{"compound": "ordered Hg0.5Zn0.5O", "space_group": "P3m1, trigonal", "method": "SevenNet-l3i5 (machine-learned potential)", "B_0 [GPa]": 96}
{"compound": "rock-salt GeS", "space_group": "Fm-3m", "method": "LDA", "volume per atom [A^3/atom]": 18.5, "experiment": "GeS (Pnma): volume = 20.48 Å³/atom (diffraction)"}
{"compound": "NiPd2PtSi4", "space_group": "Pm, monoclinic", "method": "PET-OMat-S (machine-learned potential)", "lowest ω_opt(Γ) (< 0 if imaginary) [cm⁻¹]": 73.98}
{"compound": "C7Si6Sn", "space_group": "R3m, rhombohedral", "method": "PBEsol", "calculated bandgap [eV]": 0.41}
{"compound": "InLiO", "space_group": "P4/mmm, tetragonal", "system": "pressurized to 2.5 GPa", "method": "PBE", "average DOS within approximately ±0.2 eV of the Fermi level [states/eV per atom]": 0.140}
{"compound": "NbBr4", "space_group": "C2/m", "method": "r2SCAN+rVV10", "calculated bandgap [eV]": 1.05}
{"compound": "Li2NbO7SrTa", "space_group": "I4mm, tetragonal", "system": "-1% strain applied along the [001] axis", "method": "MACE-MPA-0 (machine-learned potential)", "volume per atom [A^3/atom]": 12.3}
{"compound": "platinum diselenide (PtSe2)", "system": "sheet, uniaxial strain of +1% in the sheet plane, transverse to the shortest primitive vector", "method": "PBEsol", "calculated minimum direct energy gap [eV]": 1.493}
{"compound": "Nb2Mo5", "space_group": "Fmmm", "method": "PBE", "average DOS within approximately ±0.2 eV of the Fermi level [states/eV per atom]": 0.535}
{"compound": "ordered Sn0.2Si0.8C", "space_group": "Cm, monoclinic", "system": "-1% strain applied along the [010] axis", "method": "PBEsol", "electron effective mass m* [m0]": 0.29}
{"compound": "Sn4S5Se2Te", "space_group": "Cm", "method": "PET-OMat-S (machine-learned potential)", "formation energy per atom [eV per atom]": -0.33}
{"compound": "Ru2TiW", "space_group": "P4/mmm, tetragonal", "method": "PBEsol", "average DOS within approximately ±0.2 eV of the Fermi level [states/eV per atom]": 0.700, "Fermi velocity averaged over the Fermi surface [10⁵ m/s]": 4.660}
{"compound": "Mo3S4Se4W", "space_group": "P3m1, trigonal", "system": "biaxially strained by +2.4% in the (0001) plane, cell otherwise fixed", "method": "PET-OMat-S+D3(BJ) (machine-learned potential)", "total energy per atom referenced to zero strain [meV per atom]": 16.06, "average of the two in-plane principal stresses (tension taken as positive) [GPa]": 5.524}
{"compound": "diindium tritelluride (In2Te3)", "system": "sheet", "method": "PBEsol", "average DOS within approximately ±0.2 eV of the Fermi level [states/eV per atom]": 0.398}
{"compound": "Mo3NiTi2", "space_group": "P3m1, trigonal", "system": "pressurized to 5 GPa", "method": "EAM (force field)", "volume per atom [A^3/atom]": 15.7}
{"compound": "Cl2InNbP2", "space_group": "P2/m, monoclinic", "method": "vdW-DF-C09", "formation energy per atom [eV per atom]": -0.45}
{"compound": "wurtzite indium(III) phosphide", "system": "+2.4% strain applied along the [0001] axis", "method": "GW (G0W0 from LDA)", "calculated bandgap [eV]": 1.07, "experiment": "InP (P63mc): band gap = 1.42 eV (nanostructure, 300 K, photoluminescence)"}
{"compound": "CaO6SrTi2", "space_group": "I-42m, tetragonal", "method": "r2SCAN", "calculated minimum direct energy gap [eV]": 2.599}
{"compound": "LiInTi2O6", "space_group": "R3", "method": "SevenNet-0 (machine-learned potential)", "volume per atom [A^3/atom]": 11.2}
{"compound": "CdMnSSe", "space_group": "R3m, rhombohedral", "method": "r2SCAN", "remark": "not the ground state", "magnetization M [μB/atom]": 1.25}
{"compound": "F6KRbRh", "space_group": "F-43m, cubic", "system": "-0.75% strain applied along the [001] axis", "method": "PBEsol", "volume per atom [A^3/atom]": 16.4}
{"compound": "LaYS3", "space_group": "P3m1", "system": "+1% uniaxial strain along [11-20]", "method": "MACE-MPA-0+D3(BJ) (machine-learned potential)", "lowest ω_opt(Γ) (< 0 if imaginary) [cm⁻¹]": 73.44}
{"compound": "rock-salt GeSe", "space_group": "Fm-3m", "method": "PBEsol", "G_H [GPa]": 50.42, "E_VRH [GPa]": 121.1, "elastic stiffness coefficient c11 [GPa]": 190.5, "elastic stiffness coefficient c12 [GPa]": 6.02, "elastic stiffness coefficient c44 [GPa]": 32.84, "VRH Poisson's ratio": 0.201}
{"compound": "rock-salt gallium antimonide", "method": "PBEsol", "average DOS within approximately ±0.2 eV of the Fermi level [states/eV per atom]": 0.554, "Fermi velocity averaged over the Fermi surface [10⁵ m/s]": 11.68, "total energy with respect to the P4/mmm structure [meV per atom]": -85.60}
{"compound": "β-gallia", "system": "ε_biax = +1.5% in the (010) plane", "method": "HSE06@PBE", "calculated bandgap [eV]": 3.82, "experiment": "unstrained Ga2O3 (β, C2/m): band gap = 4.6 eV"}
{"compound": "ordered GaSe0.75S0.25", "space_group": "R3m, rhombohedral", "system": "biaxially strained by +1.6% in the (0001) plane, cell otherwise fixed", "method": "PET-OMat-S+D3(BJ) (machine-learned potential)", "total energy per atom referenced to zero strain [meV per atom]": 4.491, "average of the two in-plane principal stresses (tension taken as positive) [GPa]": 1.825}
{"compound": "In8S2Se3Te3", "space_group": "P3m1, trigonal", "system": "-1.2% strain applied along the [1-100] axis", "method": "optB88-vdW", "total energy per atom referenced to zero strain [meV per atom]": 0.714, "uniaxial stress (tension positive) [GPa]": -0.568}
{"compound": "ordered Ga0.25Al0.75P", "space_group": "Cm, monoclinic", "method": "r2SCAN", "formation energy per atom [eV per atom]": -0.69}
{"compound": "alpha-KHF2", "space_group": "I4/mcm", "system": "+0.75% uniaxial strain along [110]", "method": "PBEsol", "average lateral strain [%]": -0.161}
{"compound": "Al3BiO6", "space_group": "R3, rhombohedral", "method": "revPBE", "calculated bandgap [eV]": 2.72}
{"compound": "Se3TaTeW", "space_group": "P3m1, trigonal", "system": "-2.4% strain applied along the [11-20] axis", "method": "LDA (VWN)", "average DOS within approximately ±0.2 eV of the Fermi level [states/eV per atom]": 0.692}
{"compound": "HfSSe", "space_group": "P2/m", "system": "+1.5% biaxial strain in the (100) plane", "method": "MACE-MPA-0+D3(BJ) (machine-learned potential)", "remark": "without LO-TO splitting", "top zone-centre optical mode [cm⁻¹]": 300}